First-principles data

Fe-Ni compound Fe<sub>2</sub>Ni (space group I4/mmm, no. 139) by MACE-MPA-0 (machine-learned potential) → formation energy 0.00 eV/atom
Sn2SSe3 (space group P-3m1), P-3m1 order with 25% unlike pairs by PET-MAD-S 1.6+D3(BJ) (machine-learned potential) → average volume per atom 25.2 A^3/atom
ordered Ta<sub>0.5</sub>Nb<sub>0.5</sub>C (space group P-6m2, no. 187) by PET-MAD-S 1.6 (machine-learned potential) → G<sub>VRH</sub> 86.70 GPa, Hill-averaged Young's modulus 230.9 GPa, elastic stiffness constant C<sub>11</sub> 406.9 GPa, elastic stiffness constant C<sub>12</sub> 116.9 GPa, elastic stiffness constant C<sub>13</sub> 115.0 GPa, elastic stiffness constant C<sub>33</sub> 571.4 GPa
trigonal Mg<sub>3</sub>As<sub>2</sub> by PET-OMAD-S (machine-learned potential) → average volume per atom 21.0 A^3/atom; vs experimental value: Mg3As2 (Pn-3m): volume = 22.70 Å³/atom (diffraction)
Sc4YAlN6 (space group C2/m) by DFT-r2SCAN → average volume per atom 11.5 A^3/atom
Bi<sub>5</sub>SbSe<sub>4</sub>Te<sub>5</sub> (space group Cm, no. 8) by SevenNet-l3i5+D3(BJ) (machine-learned potential) → G<sub>VRH</sub> 15.47 GPa, Hill-averaged Young's modulus 40.33 GPa
MnNiSSe (space group Pmc21), +1% uniaxial strain along [100] by DFT-PBEsol → average volume per atom 17.0 A^3/atom
lanthanum lutetium scandium oxide (LaLuSc<sub>2</sub>O<sub>6</sub>) (space group I-42m, no. 121) by DFT-r2SCAN (remark: doubtful) → directionally averaged hole effective mass (harmonic mean) 1.054 m_0
strontium lanthanum niobium oxide (Sr<sub>2</sub>LaNbO<sub>6</sub>) (space group P4/mmm, no. 123) by MACE-MPA-0 (machine-learned potential) (remark: without LO-TO splitting) → top zone-centre optical mode 741 cm-1
La-Au compound LaAu (space group Cmcm, no. 63) by revTPSS → density of electronic states g(E) within roughly 0.2 eV on either side of the Fermi level 0.765 states/eV per atom, Fermi-surface average of v<sub>F</sub> 4.183 10⁵ m/s
Pd-Ag compound Pd<sub>3</sub>Ag (space group I4/mmm, no. 139) by DFT-PBE (remark: without LO-TO splitting) → top zone-centre optical mode 199 cm-1
CrB-type AlHf, at 20 GPa by PET-OMAD-S (machine-learned potential) → average volume per atom 16.2 A^3/atom
lanthanum yttrium scandium oxide (LaY<sub>2</sub>ScO<sub>6</sub>) (space group P3m1, no. 156) by MACE-MPA-0 (machine-learned potential) → elastic stiffness constant C<sub>11</sub> 183.7 GPa, elastic stiffness constant C<sub>12</sub> 158.2 GPa, elastic stiffness constant C<sub>13</sub> 91.93 GPa, elastic stiffness constant C<sub>33</sub> 154.9 GPa, elastic stiffness constant C<sub>44</sub> 57.67 GPa
MgB<sub>2</sub>Si<sub>2</sub> (space group Pnnm, no. 58) by DFT-PBE → average volume per atom 14.0 A^3/atom
IrO2 (space group P42/mnm), +1% uniaxial strain along [001] by MACE-MPA-0 (machine-learned potential) → E(ε) − E(0) 1.182 meV/atom, longitudinal stress in uniaxial tension (+) or compression (−) 3.427 GPa
tetragonal SrTiO3 (space group I4/mcm) by PET-MAD-S 1.6 (machine-learned potential) → relative energy vs. the P63/mmc polymorph -41.25 meV/atom